| Compound | Space group | observed | Theory | Remark | Result |
|---|---|---|---|---|---|
| triclinic BaSm₅Al₃Si₉ON₂₀ | P1, no. 1 | - | HSE | 4f levels left out | calculated direct gap E_g^dir 4.43 eV; calculated E_g^SOC 4.04 eV |
| orthorhombic Mg₅Se₄S | Immm, no. 71 | - | HSE | - | calculated direct gap E_g^dir 2.69 eV; density ρ 3.93 g/cm^3; formation energy with respect to competing phases 21 meV atom⁻¹ |
| monoclinic Rb₂W₂O₇ | P2₁/c, no. 14 | - | HSE | - | calculated direct gap E_g^dir 4.50 eV; calculated E_g^SOC 3.90 eV |
| rhombohedral KIO₃ | R3c, no. 161 | KIO3 (P1): optical gap 4.02 eV (single crystal, 298 K, optical absorption edge) | HSE | - | calculated direct gap E_g^dir 4.12 eV |
| SrCa4O5 | R-3m | - | HSE | - | calculated direct gap E_g^dir 5.42 eV; calculated E_g^SOC 5.05 eV; density ρ 3.77 g/cm^3; formation energy with respect to competing phases 17 meV atom⁻¹ |
| MgMnTe2 | P-4m2 | - | HSE | - | calculated direct gap E_g^dir 3.26 eV |
| tetragonal MgGaAlTe₄ | I-4, no. 82 | - | HSE | - | calculated direct gap E_g^dir 2.55 eV |
| monoclinic MnI₂·2H₂O | C2/m, no. 12 | - | HSE | - | calculated direct gap E_g^dir 4.06 eV |
| monoclinic Sm₂MnRhO₆ | P2₁/c, no. 14 | - | HSE | 4f levels left out | calculated direct gap E_g^dir 2.08 eV |
| triclinic Tm₅Y₁₁O₂₄ | P1, no. 1 | - | r²SCAN | 4f levels left out | calculated direct gap E_g^dir 4.71 eV |
| tetragonal AgMg₂GaS₄ | I-42m, no. 121 | - | r2SCANh | - | calculated direct gap E_g^dir 3.40 eV; calculated E_g^SOC 3.28 eV; density ρ 3.33 g/cm^3; formation energy with respect to competing phases 12 meV atom⁻¹ |
| tetragonal Cu₂CdO₄ | I4₁/a, no. 88 | - | r2SCAN+U+rVV10 | - | calculated direct gap E_g^dir 0.60 eV |
| tetragonal Zn₂TeS | I-42d, no. 122 | - | HSE | - | calculated direct gap E_g^dir 2.58 eV |
| monoclinic SrLaMnNbO₆ | Pc, no. 7 | - | HSE | - | calculated direct gap E_g^dir 3.32 eV; calculated E_g^SOC 3.29 eV |
| stibioclaudetite (SbAsO₃) | P2₁/c, no. 14 | - | HSE | - | calculated direct gap E_g^dir 4.59 eV |
| Ag2ZrTe3 | C2/m | - | HSE | - | calculated direct gap E_g^dir 1.15 eV |
| cubic BaZrO₃ | - | smallest direct gap 5.3 eV (cubic perovskite, Gamma-Gamma), density 6.26 g/cm³ (cubic, theoretical density) | HSEsol | - | calculated direct gap E_g^dir 4.94 eV; density ρ 6.37 g/cm^3; formation energy with respect to competing phases -49 meV atom⁻¹ |
| orthorhombic PbMnO(BO₃) | Pnma, no. 62 | - | HSE | - | calculated direct gap E_g^dir 2.61 eV |
| rhombohedral Li₄BaP₂ | R-3m, no. 166 | - | HSE | - | calculated direct gap E_g^dir 2.00 eV |
| chalcopyrite CdSiAs₂ | - | band gap 1.51 eV (chalcopyrite) | HSE | - | calculated direct gap E_g^dir 1.51 eV |
| orthorhombic Na₂SiOS₂ | Cmc2₁, no. 36 | - | HSE06+D3 | - | calculated direct gap E_g^dir 5.06 eV; density ρ 2.25 g/cm^3; formation energy with respect to competing phases 31 meV atom⁻¹ |
| monoclinic MgHf₄O₉ | C2/m, no. 12 | - | HSE | - | calculated direct gap E_g^dir 5.28 eV; calculated E_g^SOC 5.28 eV |
| TlNbCl6 | C2/c | - | HSE | - | calculated direct gap E_g^dir 3.17 eV |
| cubic Cr₄SnS₈ | F-43m, no. 216 | - | HSE | - | calculated direct gap E_g^dir 0.91 eV |
| tetragonal Zn₂SnGeP₄ | I-4, no. 82 | - | HSE | - | calculated direct gap E_g^dir 2.01 eV |
| tetragonal CuGaGeS₄ | I-4, no. 82 | - | HSE | - | calculated direct gap E_g^dir 2.08 eV; calculated E_g^SOC 2.08 eV |
| Sr2Al2O5 | Ima2 | - | HSE | - | calculated direct gap E_g^dir 4.70 eV; calculated E_g^SOC 4.70 eV; density ρ 4.61 g/cm^3; formation energy with respect to competing phases 68 meV atom⁻¹ |
| orthorhombic Sb₂SeS₂ | Pnma, no. 62 | Sb2SeS2 (alloy, Pnma): band gap 1.42 eV (film, optical transmission) | HSE06+D3 | - | calculated direct gap E_g^dir 0.57 eV; calculated E_g^SOC 0.33 eV; density ρ 4.89 g/cm^3; formation energy with respect to competing phases 117 meV atom⁻¹ |
| monoclinic CaTe₃O₈ | C2/c, no. 15 | - | HSE | - | calculated direct gap E_g^dir 3.73 eV; calculated E_g^SOC 3.59 eV |
| triclinic ZnGa₃ON₃ | P1, no. 1 | - | HSE | - | calculated direct gap E_g^dir 2.61 eV; calculated E_g^SOC 2.61 eV |
| tetragonal AgCd₂AlTe₄ | I-4, no. 82 | - | r²SCAN | - | calculated direct gap E_g^dir 1.27 eV |
| CuZn2AlSe4 | I-42m | - | r2SCANh | - | calculated direct gap E_g^dir 2.19 eV; calculated E_g^SOC 2.14 eV; density ρ 5.03 g/cm^3; formation energy with respect to competing phases 0 meV atom⁻¹ |